DFT results

At the DFT-PBE level, the (010) surface of SrCl2 (Pnnm) (13.3 Å film) shows a calculated minimum direct energy gap of 5.152 eV. Experimentally, bulk SrCl2 (Fm-3m) has a band gap of 7.5 eV (Cl K and L2).
According to DFT (LDA), the (11-20) surface of MgCdZn2O4 (P3m1) (6.6 Å film) has an electron affinity (EA) of 4.43 eV.
At the DFT-HSE06 level, the (010) surface of InAl3AsBi3 (Cm) (4.4 Å film) shows a calculated band gap of 1.80 eV.
At the PET-OMat-S (machine-learned potential) level, orthorhombic Mn2CuSn (Ama2) shows a volume of 14.7 Å³ per atom.
According to GFN1-xTB (tight binding), the neutral point defect V_Cu in hcp Cu (P6_3/mmc) (36-atom cell, from the pure elements) has a formation energy of 0.19 eV. Experiment gives Cu (fcc, Fm-3m) a vacancy formation energy of 1.28 eV.
According to DFT-PBEsol, tetragonal CaRuO3 (I4/mcm) has a N(E) within ~0.4 eV of EF of 0.678 states/eV per atom, a spin polarization ratio near the Fermi energy of -10.49 % and a largest local magnetic moment (spin contribution) of 0.163 μ_B.
At the DFT-PBE level, the (11-20) surface plane of L11 NiCu (R-3m) (5.0 Å film) shows a vacuum work function of 4.45 eV.
At the PET-OMat-S (machine-learned potential) level, InAl4P3As2 (R3m) shows a formation energy per atom of -0.47 eV atom⁻¹.
At the DFT-PBE level, cubic ordered Ta0.75Nb0.25 (Fm-3m) shows a K0 of 191 GPa.
According to DFT-HSE06, the (11-20) surface plane of rhombohedral CuGaSTe (R3m) (6.0 Å film) has a calculated minimum direct energy gap of 1.188 eV.
At the DFT (LDA) level, a sheet of rhombohedral GeBi2Te4 (R-3m) (2 layers) shows an electron affinity (EA) of 4.36 eV.
According to SevenNet-l3i5 (machine-learned potential), the (11-20) surface plane of WC-type MoN (P-6m2) (8.6 Å film) has a γ_surf of 1.63 J/m².
According to DFT-PBEsol, the (010) surface of TiGeO4 (Cmmm) (6.4 Å film) has a mean NN distance of 1.842 Å, a slab thickness between the outermost nuclei of 5.970 Å and a minimum nearest-neighbour distance of 1.791 Å.
According to DFT-PBE, tetragonal HfNbCN (P4/mmm) has a volume of 11.6 Å³ per atom.
At the HSEsol level, triclinic MgCdHg3ZnTe6 (P1) (remark: doubtful: it includes the strain energy of another functional's geometry) shows a formation energy referenced to the Cm phases of Cd2Hg3ZnTe6 and Mg2Hg3ZnTe6 of 0.009 meV/atom.
According to DFT-PBEsol, FeCo2 (P-6m2) has a net magnetic moment μ of 1.46 μB/atom.
According to DFT-r2SCAN, the (100) surface plane of orthorhombic RhGe (Pnma) (8.5 Å film) has a vacuum work function of 4.74 eV.
At the DFT-PBE level, the (10-10) surface plane of wurtzite Si0.5Ge0.5 (16.9 Å film, hydrogen-capped) shows a calculated minimum direct energy gap of 0.645 eV.
At the SevenNet-0 (machine-learned potential) level, orthorhombic ScCoSn (Fmmm) (remark: doubtful: it relaxed to a cell whose proportions differ from the given one's by over 8%) shows a Voigt–Reuss–Hill shear modulus of 13.18 GPa and an aggregate Young's modulus Y (VRH) of 37.53 GPa.
At the PBE+D3 level, a sheet of α-MgCl2 (3 layers) shows an E_vac − E_VBM of 8.13 eV.
At the DFT-PBEsol level, the (010) surface plane of orthorhombic PdNiSi2 (Pmc2_1) (17.5 Å film) shows a γ_surf of 2.05 J/m².
At the revPBE+D3(BJ) level, the (11-20) surface of GaAlP2 (P3m1) (9.7 Å film) shows an E_vac − E_VBM of 5.58 eV.
At the DFT-PBE level, the (001) surface of CoWP (Pnma) (6.7 Å film) shows a N(E) within ~0.2 eV of EF of 0.678 states/eV per atom.
At the DFT (LDA) level, the point defect Bi_Zn in rhombohedral ZnSiPAs (R3m) (1 in 7) (remark: doubtful: it includes the strain energy of another functional's geometry) shows a substitutional energy of 2.11 eV.
According to DFT (LDA), the (0001) surface of Ni3Sn (P63/mmc) (8.4 Å film) has a γ_surf of 1.80 J/m².
At the SevenNet-0 (machine-learned potential) level, the (100) surface of rutile VO2 (P42/mnm) (9.2 Å film) shows a γ_surf of 0.64 J/m².
At the DFT (LDA) level, the (11-20) surface plane of rhombohedral CuZn (R-3m) (6.5 Å film) shows a mean NN distance of 2.466 Å, a slab thickness between the outermost nuclei of 5.209 Å and a minimum nearest-neighbour distance of 2.416 Å.
According to AM05, the (0001) surface plane of alpha-quartz GeO2 (5.7 Å film) has an E_vac − E_VBM of 8.07 eV.
According to DFT-PBEsol, the (010) surface of AlNbO4 (Pbcn) (11.3 Å film) has an electron affinity (EA) of 4.09 eV.
At the DFT-PBEsol level, orthorhombic SnWO5 (Pmc2_1) shows a calculated largest energy gap near the Fermi level of 0.425 eV and a calculated energy gap between occupied and unoccupied states of 0.425 eV.
At the HSE06@PBE level, the (110) surface of diamond cubic Si (Fd-3m) (9.6 Å film, hydrogen-capped) shows an E_vac − E_VBM of 5.06 eV.
According to MACE-MPA-0 (machine-learned potential), TiGeSi (F222) has a volume of 15.1 Å³ per atom.